Hf$_{3}$TiVN$_{5}$ in Imm2, #44, +2% uniaxial strain along [010]; PET-MAD-S 1.6 (machine-learned potential); strain energy 6.206 meV/atom; axial stress under uniaxial loading (tensile positive) 9.163 GPa
molybdic oxide (MoO$_{3}$), nanosheet, +0.75% biaxial strain in its plane; GGA-PBE; electron affinity (EA) 6.5 eV
K4ZnBiAs in R3m, +0.5% biaxial strain in the (10-10) plane; GGA-PBE; cell volume per atom 42 A^3/atom
Mo9PtNiCu in P4mm, +1.6% biaxial strain in the (001) plane; MACE-MPA-0 (machine-learned potential); strain energy 2.913 meV/atom; average in-plane stress (σ$_{xx}$ + σ$_{yy}$)/2 (tensile > 0) 1.806 GPa
cubic perovskite SrNbO3 in Pm-3m, at 5 GPa; r2SCAN+SOC (remark: doubtful); density of states within about 0.2 eV of the Fermi energy 0.234 states/eV per atom
LaYSc$_{2}$O$_{6}$ in I$\bar{4}$2m, #121, +1.5% biaxial strain in the (110) plane; GGA-PBEsol; strain energy 5.922 meV/atom; average in-plane stress (σ$_{xx}$ + σ$_{yy}$)/2 (tensile > 0) 5.111 GPa
ScGa in Pm$\bar{3}$m, #221; RPBE; compression modulus 70 GPa
La2NiVO6 in P4/mmm; MACE-MPA-0 (machine-learned potential); frequency of the lowest Γ-point optical mode (negative values denote imaginary frequencies) -57.31 1/cm
hafnium(IV) selenide (HfSe$_{2}$), nanosheet; GGA-PBEsol; average in-plane Young's modulus of the sheet 70.04 N/m
ordered Hf$_{0.5}$Ti$_{0.5}$Ge in Cmmm, #65; GGA-PBEsol; unit cell dimension a 3.799 Å; lattice constant b 4.763 Å; lattice parameter c 7.474 Å; mass density 9.127 g/cm³; mean nearest-neighbour distance 2.634 Å; shortest Hf–X distance (X in the first shell) 2.727 Å
MoSb$_{2}$ in Pnnm, #58; GGA-PBE; mass density 7.848 g/cm³; mean nearest-neighbour distance 2.716 Å; unit cell dimension a 6.322 Å; lattice constant b 6.999 Å; lattice parameter c 3.247 Å; average of the 6 shortest interatomic distances from the Mo site 2.738 Å
Na$_{2}$VAlO$_{4}$ in C2/m, #12, no spin; revPBE (remark: doubtful: it includes the strain energy of another functional's geometry); total energy referenced to the ferromagnetically initialised calculation 621.9 meV per V atom
ordered Ge$_{0.75}$Si$_{0.25}$O$_{2}$ in P2/m, #10, +2.4% biaxial strain in the (010) plane; GGA-PBEsol; hole effective mass (harmonic mean over directions) 1.357 mₑ; strain energy 11.87 meV/atom; average in-plane stress (σ$_{xx}$ + σ$_{yy}$)/2 (tensile > 0) 8.513 GPa
lithium metaniobate (LiNbO$_{3}$) in P4mm, #99; GGA-PBEsol (remark: doubtful: the cells may differ in a second way, such as a distortion that only some of them made, so their differences needn't come from the stated change); mass density 3.954 g/cm³; mean nearest-neighbour distance 1.924 Å; unit cell dimension a 3.898 Å; lattice parameter c 4.086 Å; average of the 12 shortest interatomic distances from the Li site 2.685 Å; vs measured: LiNbO3 (trigonal 3m, R3c): density = 4.64 g/cm³ (single crystal)
orthorhombic copper germanium selenide, +0.5% biaxial strain in the (001) plane; GGA-PBEsol; cell volume per atom 21 A^3/atom; vs measured: unstrained Cu2GeSe3 (Cc): volume = 21.48 Å³/atom (293 K, diffraction)
cubic lutetium dihydride, +0.5% biaxial strain in the (111) plane; GGA-PBE; density of states within about 0.2 eV of the Fermi energy 0.193 states/eV per atom; Fermi velocity averaged over the Fermi surface 7.194 10⁵ m/s; strain energy 0.384 meV/atom; average in-plane stress (σ$_{xx}$ + σ$_{yy}$)/2 (tensile > 0) 1.101 GPa
half-Heusler yttrium platinum bismuth, -0.8% uniaxial strain along [001]; LDA; cell volume per atom 24 A^3/atom
BaAgAs in P6$_{3}$/mmc, #194; GGA-PBE; unit cell dimension a 4.660 Å; lattice parameter c 9.094 Å; mass density 6.216 g/cm³; mean nearest-neighbour distance 2.968 Å; shortest As–X distance (X in the first shell) 2.691 Å; longest center-to-vertex distance in the As coordination polyhedron 2.691 Å; vs measured: a = 4.607, c = 8.915 Å (powder XRD)
CoZn in P$\bar{6}$m2, #187, +2.25% biaxial strain in the (0001) plane; CHGNet 0.3.0 (machine-learned potential); cell volume per atom 13 A^3/atom
Fe2CoCu in P2/m, +1.2% biaxial strain in the (001) plane; GGA-PBEsol; total magnetic moment per atom 1.7 Bohr magnetons per atom
hexagonal diamond Si in P63/mmc, +1.5% biaxial strain in the (0001) plane; SCC-DFTB (tight binding); cell volume per atom 21 A^3/atom; vs measured: unstrained Si (Fd-3m): volume = 20.02 Å³/atom (diffraction)
AgIn in Pm-3m, on the lattice of AgCd; PET-OMAD-S (machine-learned potential); second-order elastic constant C$_{11}$ 98.02 GPa; second-order elastic constant C$_{12}$ 117.3 GPa; second-order elastic constant C$_{44}$ 14.90 GPa
ordered Sn$_{0.25}$Si$_{0.75}$O$_{2}$ in Pmmm, #47, -2% biaxial strain in the (001) plane; GGA-PBEsol; hole effective mass (harmonic mean over directions) 1.348 mₑ; strain energy 18.87 meV/atom; average in-plane stress (σ$_{xx}$ + σ$_{yy}$)/2 (tensile > 0) -17.00 GPa
TiTaC$_{2}$ in R$\bar{3}$m, #166, on the lattice of ZrTaC2; vdW-DF2; density of states within about 0.2 eV of the Fermi energy 0.380 states/eV per atom